Simulation summary

With PET-MAD-S 1.6+D3(BJ) (machine-learned potential), we obtain for a 2D form of zirconium(IV) sulfide (ZrS₂) (180°-twisted bilayer, S-on-S stacking) a binding energy per unit area between the two layers of 0.235 J/m^2.
With rVV10, we obtain for Mg3Sb2P4 (P-43m) an E_f of -0.11 eV atom⁻¹.
Calculations on ZnPbHg₂S₂Te₂ (P3m1) ((3,3) superlattice) with PET-MAD-S 1.6 (machine-learned potential) yield an average volume per atom of 30.8 Å³ per atom.
With PBEsol, we obtain for GaAlSbAs (Cm) (4 + 4 superlattice) an average distance from As to its 4 nearest neighbors of 2.492 Å and an average distance from Sb to its 4 nearest neighbors of 2.628 Å.
Calculations on NbVO₄ (Cmmm) ((1,1) superlattice) with PBEsol yield an average volume per atom of 10.8 Å³ per atom.
With LDA, we obtain for silver indium ditelluride (AgInTe₂) (I4̄2d) an average volume per atom of 31.9 Å³ per atom. In experiments on it, the volume is 33.02 Å³/atom (diffraction).
With PBE, we obtain for a 2D form of platinum(IV) sulfide (PtS₂) (bilayer, 180° twist, S above subsurface S) (remark: doubtful) an EA of 4.67 eV.
With HSEsol, we obtain for a 2D form of tin(IV) sulfide (SnS₂) (untwisted bilayer, S over a subsurface S site of the other layer) a calculated band gap of 2.27 eV.
With AM05, we obtain for wurtzite indium(III) antimonide (P6₃mc) (remark: doubtful: it includes the strain energy of another functional's geometry) an E_f of -0.10 eV atom⁻¹. Experiment gives InSb (cubic, F-43m) a formation enthalpy of -30.5 kJ/mol (298 K).
With LDA, we obtain for CoCuAs₂P₂ (P1) ((4,4) superlattice) a density of states within about 0.4 eV of the Fermi energy of 0.264 states/eV per atom.
With PBE, we obtain for Hf₂NbWO₈ (P1) ((1,1) superlattice) (remark: doubtful) a density of states within about 0.4 eV of the Fermi energy of 0.348 states/eV per atom.
Calculations on GeCAs₂O (Cc) with PBEsol (remark: doubtful) yield an effective mass of electrons of 0.27 m0.
With PET-OMAD-S (machine-learned potential), we obtain for Zr2TaNbN4 (P21/m) (2 + 2 superlattice) an average volume per atom of 11.0 Å³ per atom.
Calculations on a 2D form of GeSb₂Se₄ (bilayer, parallel stacking, Se over Sb) with LDA yield a calculated band gap of 0.00 eV.
Calculations on CaCl2 (Fm-3m) with PW91 yield an average volume per atom of 25.4 Å³ per atom. Measurements on CaCl2 (Pnnm) find a volume of 28.09 Å³/atom (diffraction).
With PBE, we obtain for TaWSe₂S₂ (P6̄m2) ((2,2) superlattice) (remark: doubtful: it includes the strain energy of another functional's geometry) an E_f of -0.83 eV atom⁻¹.
Calculations on a 2D form of tungsten telluride (WTe₂) (two monolayers stacked with a 180° twist, tellurium above tungsten) with TPSS yield an ionization potential (IP) of 4.69 eV.
With LDA, we obtain for ZrTiCr₂N₄ (P4/mmm) ((1,1) superlattice) a net magnetization of 0.68 μ_B/atom.
With PBEsol, we obtain for RuPtNi2Si2Ge2 (Pm) (1 + 1 superlattice) an average distance from Ge to its 6 nearest neighbors of 2.447 Å and an average distance from Si to its 6 nearest neighbors of 2.445 Å.
With Stillinger-Weber (force field), we obtain for CdHgSTe (R3m) a bulk modulus of 48 GPa.
Calculations on LaGaO3 (Pm-3m) with MACE-MPA-0 (machine-learned potential) yield an average volume per atom of 12.0 Å³ per atom. Experimentally, LaGaO3 (Pnma) has a volume of 11.78 Å³/atom (diffraction).
Calculations on a 2D form of VTeSe with LDA yield a density of states within about 0.2 eV of the Fermi energy of 0.720 states/eV per atom, a spin polarization P close to the Fermi level of 0.19 % and a largest atomic spin magnetic moment of 0.644 Bohr magnetons.
With LAK, we obtain for Pd4SnPbGe2 (P21) (2 + 2 superlattice) (remark: doubtful: it includes the strain energy of another functional's geometry) an E_f of -0.26 eV atom⁻¹.
With PBEsol+U, we obtain for tausonite (strontium titanium oxide) an effective mass of electrons of 0.61 m0. In the lab, SrTiO3 (Pm-3m) shows an electron mass of 1.5 mₑ (a cyclotron mass, at a low temperature, by quantum oscillations, on electron-doped single crystals).